{"formula": "Bi2Te3-type In2Te3", "experiment": "a = 4.27, c = 29.65 Å (tetradymite type, high-pressure phase); In2Te3 (F-43m): density 5.8 g/cm³", "xc": "r2SCAN+D3(BJ)", "lattice constant a [angstrom]": 4.266, "length of lattice vector c [angstrom]": 29.41, "crystal density [g cm⁻³]": 6.582, "mean nearest-neighbor separation [angstrom]": 2.930, "shortest Te–X distance (X in the first shell) [angstrom]": 2.877, "distance from tellurium to the furthest atom in its first coordination sphere [angstrom]": 3.145}
{"formula": "NiCuSb2", "sg": "P-3m1, No. 164", "case": "+1% biaxial strain in the (11-20) plane", "experiment": "unstrained NiCuSb2 (P-3m1): a = 4.051, c = 5.138 Å (diffraction)", "xc": "r2SCAN", "lattice constant a [angstrom]": 4.086, "length of lattice vector c [angstrom]": 5.156, "crystal density [g cm⁻³]": 8.227, "mean nearest-neighbor separation [angstrom]": 2.597, "shortest Sb–X distance (X in the first shell) [angstrom]": 2.615, "distance from antimony to the furthest atom in its first coordination sphere [angstrom]": 2.749}
{"formula": "chalcopyrite AgGaSe2", "sg": "I-42d", "case": "at 6 GPa", "experiment": "AgGaSe2 (chalcopyrite, I-42d) at ambient pressure: a = 5.985, c = 10.9 Å (298 K), density 5.84 g/cm³ (X-ray)", "xc": "HSE06", "lattice constant a [angstrom]": 5.892, "length of lattice vector c [angstrom]": 10.60, "crystal density [g cm⁻³]": 6.058, "mean nearest-neighbor separation [angstrom]": 2.420, "shortest Ag–X distance (X in the first shell) [angstrom]": 2.577, "distance from silver to the furthest atom in its first coordination sphere [angstrom]": 2.577}
{"formula": "NbPd2Al", "sg": "P4/mmm, No. 123", "xc": "r2SCAN", "lattice constant a [angstrom]": 2.873, "length of lattice vector c [angstrom]": 7.314, "crystal density [g cm⁻³]": 9.155, "mean nearest-neighbor separation [angstrom]": 2.657, "average distance from Nb to its 12 nearest neighbors [angstrom]": 2.885}
{"formula": "LuInNb2O8", "sg": "Cm, No. 8", "xc": "r2SCAN", "lattice constant a [angstrom]": 13.24, "lattice parameter b [angstrom]": 3.925, "length of lattice vector c [angstrom]": 7.019, "crystal density [g cm⁻³]": 5.744, "mean nearest-neighbor separation [angstrom]": 1.951, "cell angle beta (conventional cell) [deg]": 106.9}
{"formula": "wolframite-type NiMoO4", "sg": "P2/c, No. 13", "case": "+1.2% uniaxial strain along [100]", "xc": "HSE06", "remark": "not the ground state", "lattice constant a [angstrom]": 4.659, "lattice parameter b [angstrom]": 5.663, "length of lattice vector c [angstrom]": 4.835, "crystal density [g cm⁻³]": 5.692, "mean nearest-neighbor separation [angstrom]": 1.850, "shortest O–X distance (X in the first shell) [angstrom]": 1.771}
{"formula": "zinc blende HgSe", "experiment": "a = 6.07 Å (zinc blende, 300 K), density 8.266 g/cm³ (tiemannite)", "xc": "r2SCAN", "lattice constant a [angstrom]": 6.193, "crystal density [g cm⁻³]": 7.819, "mean nearest-neighbor separation [angstrom]": 2.682, "average distance from Hg to its 4 nearest neighbors [angstrom]": 2.682}
{"formula": "NiCu3In2", "sg": "P-3m1, No. 164", "xc": "r2SCAN", "lattice constant a [angstrom]": 4.282, "length of lattice vector c [angstrom]": 5.418, "crystal density [g cm⁻³]": 9.244, "mean nearest-neighbor separation [angstrom]": 2.618, "shortest In–X distance (X in the first shell) [angstrom]": 2.603, "distance from indium to the furthest atom in its first coordination sphere [angstrom]": 3.171}
{"formula": "FeNi2Te4", "sg": "C2/m, No. 12", "xc": "r2SCAN", "lattice constant a [angstrom]": 12.48, "lattice parameter b [angstrom]": 3.898, "length of lattice vector c [angstrom]": 6.635, "crystal density [g cm⁻³]": 8.130, "mean nearest-neighbor separation [angstrom]": 2.560, "cell angle beta (conventional cell) [deg]": 120.1}
{"formula": "GeGaSbSe", "sg": "P3m1, No. 156", "xc": "r2SCAN+D3(BJ)", "lattice constant a [angstrom]": 3.957, "length of lattice vector c [angstrom]": 8.043, "crystal density [g cm⁻³]": 5.224, "mean nearest-neighbor separation [angstrom]": 2.490}
{"formula": "WAg", "sg": "P4/nmm, No. 129", "xc": "PBEsol", "lattice constant a [angstrom]": 4.197, "length of lattice vector c [angstrom]": 7.465, "crystal density [g cm⁻³]": 14.74, "mean nearest-neighbor separation [angstrom]": 2.704}
{"formula": "InGaBP3", "sg": "P63mc, No. 186", "xc": "r2SCAN", "lattice constant a [angstrom]": 3.727, "length of lattice vector c [angstrom]": 18.97, "crystal density [g cm⁻³]": 4.195, "mean nearest-neighbor separation [angstrom]": 2.213, "shortest Ga–X distance (X in the first shell) [angstrom]": 2.315, "distance from gallium to the furthest atom in its first coordination sphere [angstrom]": 2.323}
{"formula": "CsLiCdO2", "sg": "C2/m", "xc": "r2SCAN", "lattice constant a [angstrom]": 11.53, "lattice parameter b [angstrom]": 3.682, "length of lattice vector c [angstrom]": 8.384, "crystal density [g cm⁻³]": 5.414, "mean nearest-neighbor separation [angstrom]": 2.253, "cell angle beta (conventional cell) [deg]": 101.5}
{"formula": "ordered In0.4Al0.6P0.4As0.6", "sg": "R3m, No. 160", "xc": "r2SCAN", "lattice constant a [angstrom]": 4.074, "length of lattice vector c [angstrom]": 50.05, "crystal density [g cm⁻³]": 4.137, "mean nearest-neighbor separation [angstrom]": 2.461}
{"formula": "Pb3SSe2", "sg": "C2/m, No. 12", "xc": "r2SCAN", "lattice constant a [angstrom]": 22.45, "lattice parameter b [angstrom]": 4.321, "length of lattice vector c [angstrom]": 7.482, "crystal density [g cm⁻³]": 7.877, "mean nearest-neighbor separation [angstrom]": 3.034, "cell angle beta (conventional cell) [deg]": 109.4}
{"formula": "ordered Mg0.25Zn0.75S0.5Se0.5", "sg": "R3m, No. 160", "case": "-0.5% uniaxial strain along [0001]", "xc": "r2SCAN", "lattice constant a [angstrom]": 3.951, "length of lattice vector c [angstrom]": 38.79, "crystal density [g cm⁻³]": 4.203, "mean nearest-neighbor separation [angstrom]": 2.398, "shortest S–X distance (X in the first shell) [angstrom]": 2.329, "distance from sulfur to the furthest atom in its first coordination sphere [angstrom]": 2.446}
{"formula": "TlScF6", "sg": "R-3, No. 148", "case": "at 10 GPa", "xc": "HSE06", "lattice constant a [angstrom]": 4.868, "length of lattice vector c [angstrom]": 14.67, "crystal density [g cm⁻³]": 6.013, "mean nearest-neighbor separation [angstrom]": 2.003, "shortest Sc–X distance (X in the first shell) [angstrom]": 1.986, "distance from scandium to the furthest atom in its first coordination sphere [angstrom]": 1.986}
{"formula": "Fe2CrCSn", "sg": "P4/mmm", "xc": "r2SCAN", "lattice constant a [angstrom]": 3.906, "length of lattice vector c [angstrom]": 4.061, "crystal density [g cm⁻³]": 7.891, "mean nearest-neighbor separation [angstrom]": 2.130, "shortest Fe–X distance (X in the first shell) [angstrom]": 1.953, "distance from iron to the furthest atom in its first coordination sphere [angstrom]": 1.953}
{"formula": "w-BN", "sg": "P63mc", "case": "-3% uniaxial strain along [11-20]", "experiment": "unstrained BN (w-BN, P63mc): a = 2.55, c = 4.213 Å (298 K, X-ray structural analysis); unstrained BN (wurtzite, P63mc): density 3.48 g/cm³ (300 K)", "xc": "r2SCAN", "lattice constant a [angstrom]": 2.536, "length of lattice vector c [angstrom]": 4.218, "crystal density [g cm⁻³]": 3.573, "mean nearest-neighbor separation [angstrom]": 1.536, "shortest N–X distance (X in the first shell) [angstrom]": 1.536, "distance from nitrogen to the furthest atom in its first coordination sphere [angstrom]": 1.578}
{"formula": "orthorhombic LaScO3", "experiment": "a = 5.794, b = 8.095, c = 5.678 Å (295 K, on the paper's own axes), density 5.786 g/cm³ (perovskite, from unit-cell volume)", "xc": "r2SCAN", "lattice constant a [angstrom]": 5.796, "lattice parameter b [angstrom]": 8.097, "length of lattice vector c [angstrom]": 5.678, "crystal density [g cm⁻³]": 5.780, "mean nearest-neighbor separation [angstrom]": 2.157, "shortest Sc–X distance (X in the first shell) [angstrom]": 2.097}
{"formula": "Ag2O3", "sg": "Fdd2, No. 43", "experiment": "a = 10.49, b = 12.869, c = 3.664 Å (diffraction, on the paper's own axes), density 7.084 g/cm³", "xc": "r2SCAN", "lattice constant a [angstrom]": 10.49, "lattice parameter b [angstrom]": 12.90, "length of lattice vector c [angstrom]": 3.696, "crystal density [g cm⁻³]": 7.002, "mean nearest-neighbor separation [angstrom]": 1.982, "average distance from O to its 2 nearest neighbors [angstrom]": 2.003}
{"formula": "Zn2SiO4", "sg": "I-42m, No. 121", "experiment": "Zn2SiO4 (willemite, R-3): density 4 g/cm³ (specific gravity of mineral)", "xc": "r2SCAN", "lattice constant a [angstrom]": 4.736, "length of lattice vector c [angstrom]": 7.700, "crystal density [g cm⁻³]": 4.286, "mean nearest-neighbor separation [angstrom]": 1.730}
{"formula": "Sc3RhNi2", "sg": "P4/mmm, No. 123", "xc": "r2SCAN", "lattice constant a [angstrom]": 3.175, "length of lattice vector c [angstrom]": 9.471, "crystal density [g cm⁻³]": 6.178, "mean nearest-neighbor separation [angstrom]": 2.737}
{"formula": "Ba2Nb2O7", "sg": "C2/m", "case": "-1.5% uniaxial strain along [010]", "xc": "r2SCAN", "lattice constant a [angstrom]": 8.032, "lattice parameter b [angstrom]": 10.34, "length of lattice vector c [angstrom]": 5.480, "crystal density [g cm⁻³]": 4.252, "mean nearest-neighbor separation [angstrom]": 1.991, "shortest O–X distance (X in the first shell) [angstrom]": 1.829}
{"formula": "BeZnSTe", "sg": "R3m, No. 160", "case": "+1.6% uniaxial strain along [0001]", "xc": "r2SCAN", "lattice constant a [angstrom]": 3.890, "length of lattice vector c [angstrom]": 19.71, "crystal density [g cm⁻³]": 4.514, "mean nearest-neighbor separation [angstrom]": 2.357, "shortest Te–X distance (X in the first shell) [angstrom]": 2.458, "distance from tellurium to the furthest atom in its first coordination sphere [angstrom]": 2.544}
{"formula": "rhombohedral LaFeO3", "sg": "R-3c, No. 167", "case": "-1.2% biaxial strain in the (0001) plane", "experiment": "unstrained LaFeO3 (orthorhombic perovskite, Pbnm setting, Pnma): density 6.656 g/cm³ (X-ray density)", "xc": "r2SCAN", "lattice constant a [angstrom]": 5.544, "length of lattice vector c [angstrom]": 13.54, "crystal density [g cm⁻³]": 6.709, "mean nearest-neighbor separation [angstrom]": 2.074, "shortest Fe–X distance (X in the first shell) [angstrom]": 1.995, "distance from iron to the furthest atom in its first coordination sphere [angstrom]": 1.995}
{"formula": "RbGaGeBrCl5", "sg": "P1, No. 1", "xc": "PBEsol", "lattice constant a [angstrom]": 6.491, "lattice parameter b [angstrom]": 6.704, "length of lattice vector c [angstrom]": 7.155, "crystal density [g cm⁻³]": 2.950, "mean nearest-neighbor separation [angstrom]": 2.502}
{"formula": "AgIrS2", "sg": "R-3m", "xc": "r2SCAN", "lattice constant a [angstrom]": 3.571, "length of lattice vector c [angstrom]": 21.30, "crystal density [g cm⁻³]": 7.711, "mean nearest-neighbor separation [angstrom]": 2.373}
{"formula": "Y3Ag2Al", "sg": "P4/mmm, No. 123", "xc": "PBEsol", "lattice constant a [angstrom]": 3.558, "length of lattice vector c [angstrom]": 10.87, "crystal density [g cm⁻³]": 6.148, "mean nearest-neighbor separation [angstrom]": 3.088, "average distance from Y to its 8 nearest neighbors [angstrom]": 3.100}
{"formula": "Zn2SnPbSb4", "sg": "I-4, No. 82", "xc": "r2SCAN", "lattice constant a [angstrom]": 6.350, "length of lattice vector c [angstrom]": 12.80, "crystal density [g cm⁻³]": 6.071, "mean nearest-neighbor separation [angstrom]": 2.702, "shortest Pb–X distance (X in the first shell) [angstrom]": 2.916, "distance from lead to the furthest atom in its first coordination sphere [angstrom]": 2.916}
{"formula": "BaNiO3", "sg": "P63mc, No. 186", "case": "+1.5% uniaxial strain along [11-20]", "experiment": "unstrained BaNiO3 (P63mc): a = 5.631, c = 4.808 Å (diffraction)", "xc": "PBEsol", "lattice constant a [angstrom]": 5.586, "length of lattice vector c [angstrom]": 4.787, "crystal density [g cm⁻³]": 6.203, "mean nearest-neighbor separation [angstrom]": 2.052, "shortest Ba–X distance (X in the first shell) [angstrom]": 2.794, "distance from barium to the furthest atom in its first coordination sphere [angstrom]": 3.542}
{"formula": "W3Cr", "sg": "Cmmm", "xc": "r2SCAN", "lattice constant a [angstrom]": 3.111, "lattice parameter b [angstrom]": 4.428, "length of lattice vector c [angstrom]": 8.658, "crystal density [g cm⁻³]": 16.80, "mean nearest-neighbor separation [angstrom]": 2.613}